Calculated properties

compound, space group, case, method, mean atomic volume [Å³ per atom], experiment
AlTi3HfN3, P-3m1, +0.5% uniaxial strain parallel to [0001], CHGNet 0.3.0 (machine-learned potential), 12.1, -
CuInSe2, P3m1, +2% biaxial strain in the (0001) plane, PET-MAD-S 1.6 (machine-learned potential), 25.2, unstrained CuInSe2 (I-42d): volume = 24.26 Å³/atom (diffraction)
V2Ti3Si3, P6_3/mcm, biaxially strained by +1.5% in the (10-10) plane, CHGNet 0.3.0 (machine-learned potential), 14.7, -
Mo, P6/mmm, -, LDA, 15.4, Mo (Im-3m): volume = 15.57 Å³/atom (diffraction)
ZnCdTe2, R3m, 1 GPa, PBEsol, 30.1, -
Li5Cl4Br, Immm, biaxially strained by +1.2% in the (010) plane, PBEsol, 17.2, -
ZnO, -, -, LDA, 11.2, "volume = 11.90 Å³/atom (293 K, diffraction)"
TaTe2, P6_3/mmc, -, LDA, 25.2, TaTe2 (C2/m): volume = 26.32 Å³/atom (diffraction)
Sn5Ge11, P3m1, at 3 GPa, PET-MAD-S 1.6 (machine-learned potential), 25.5, -
Si2GeSn, R3m, -, LDA, 23.9, -
B2 IrAl, Pm-3m, at 4 GPa, PBE, 13.5, -
MoTiGe2, P-6m2, biaxially strained by +1.6% in the (0001) plane, optB88-vdW, 16.7, -
Zn3MgO4, Amm2, -1% uniaxial strain parallel to [010], rigid-ion Morse (force field), 12.2, -
IrPd3, Pm-3m, -, SevenNet-l3i5 (machine-learned potential), 15.2, -
monoclinic HfO2, P21/c, at 6 GPa, SevenNet-l3i5 (machine-learned potential), 11.3, HfO2 (P21/c) at ambient pressure: volume = 11.53 Å³/atom (diffraction)
ZrHfAl4C5, R3m, -, LDA, 11.6, -